Within AM05, B11 TiAu (P4/nmm) is found to have a volume of 16.4 Å³/atom. Experiment gives TiAu (Pm-3m) a volume of 17.23 Å³/atom (diffraction). Within HSEsol, half-Heusler NiTiSb is found to have a spin moment of Ti of 0.67 μB. LaV2Al20 (Fd-3m) was studied in r2SCAN+rVV10, where its cohesive energy equals 4.09 eV per atom. rock-salt tin telluride (Fm3̄m) was studied in r2SCAN0 (remark: negative for an imaginary frequency, so the structure is unstable in this method; without LO-TO splitting), where its top optical phonon equals -71 cm-1. Experimentally, SnTe (Fm-3m) has a zone-centre TO phonon of 3.2 meV (rock salt, 4 K). triclinic Rb₂In₂Te₆O₁₆ (P1̄) (using the r²SCAN-relaxed structure) was studied in TASK, where its computed band gap equals 4.16 eV. B33 HfPt (Cmcm) was studied in PET-OMat (a learned potential that was trained on PBE), at its own relaxed structure and not DFT's, where its energy of formation equals -1.15 eV/atom. In experiments on it, the formation enthalpy is -226 kJ/mol (experimental value quoted from Gachon et al.). cubic cesium lead chloride (Pm3̄m) was studied in HSE06+D3, where its elastic constant C33 equals 60.1 GPa, its elastic constant C44 equals 5.4 GPa and its elastic constant C66 equals 5.4 GPa. In the lab, CsPbCl3 (Pm-3m) shows a C44 of 5.04 GPa (by ultrasound). double perovskite TaAlCa₂O₆ was studied in GGA-PBE, where its volume equals 11.3 Å³/atom.